Calculated properties

CuAl2-type CrSb2 (I4/mcm), spins alternating (110) planes / DFT-PBE / electronic density of states near the Fermi level (within about 0.4 eV) 0.660 states/eV per atom / maximum local spin moment 2.295 μB / total energy with respect to the ferromagnetically initialized calculation 9.08 meV per Cr atom [observed: CrSb2 (orthorhombic marcasite, Pnnm): ordered moment 1.9 μB (for Cr, neutron diffraction)]
Nb2PtPdSi2 (Pmn2_1, #31), (001) biaxial strain, ε = +1% / DFT-PBEsol / electronic density of states near the Fermi level (within about 0.4 eV) 0.567 states/eV per atom / E_strain 3.148 meV per atom / mean biaxial stress (tension positive) 3.511 GPa
Mo4S5SeTe2 (P3m1, #156) / r2SCAN+rVV10 / electronic density of states near the Fermi level (within about 0.4 eV) 0.093 states/eV per atom
TiVSi (R3m) / rev-vdW-DF2 / electronic density of states near the Fermi level (within about 0.4 eV) 0.957 states/eV per atom
Zn3O4 (Fd-3m, #227), (111) biaxial strain, ε∥ = +2.4%, ε⊥ = 0 / DFT-PBEsol (remark: doubtful) / electronic density of states near the Fermi level (within about 0.4 eV) 0.839 states/eV per atom / E_strain 12.48 meV per atom
Co3PdB2 (Fmm2, #42), nonmagnetic calculation / DFT-r2SCAN (remark: doubtful) / electronic density of states near the Fermi level (within about 0.4 eV) 1.234 states/eV per atom
Mo3ReS8 (Pmm2, #25), -3% [100] uniaxial strain / PBE+D3(BJ) / electronic density of states near the Fermi level (within about 0.4 eV) 0.216 states/eV per atom / E_strain 10.14 meV per atom / longitudinal stress in uniaxial tension (+) or compression (−) -6.469 GPa
TaSiC2 (P3m1, #156) / DFT-PBEsol / electronic density of states near the Fermi level (within about 0.4 eV) 0.317 states/eV per atom
CoNi4Si10 (I4/m, #87), (001) biaxial strain, ε = -2% / DFT-r2SCAN / electronic density of states near the Fermi level (within about 0.4 eV) 0.182 states/eV per atom / mean biaxial stress (tension positive) -4.973 GPa
ordered CGe1.5Si3.5 (Cm, #8) / DFT-PBEsol / electronic density of states near the Fermi level (within about 0.4 eV) 0.150 states/eV per atom
In2Al4N5As (P3m1) / r2SCAN+rVV10 / electronic density of states near the Fermi level (within about 0.4 eV) 0.098 states/eV per atom
TaMo3S7Te (Cm, #8), (100) biaxial strain, ε∥ = -1.5%, ε⊥ = 0 / vdW-DF-cx (remark: doubtful) / electronic density of states near the Fermi level (within about 0.4 eV) 0.277 states/eV per atom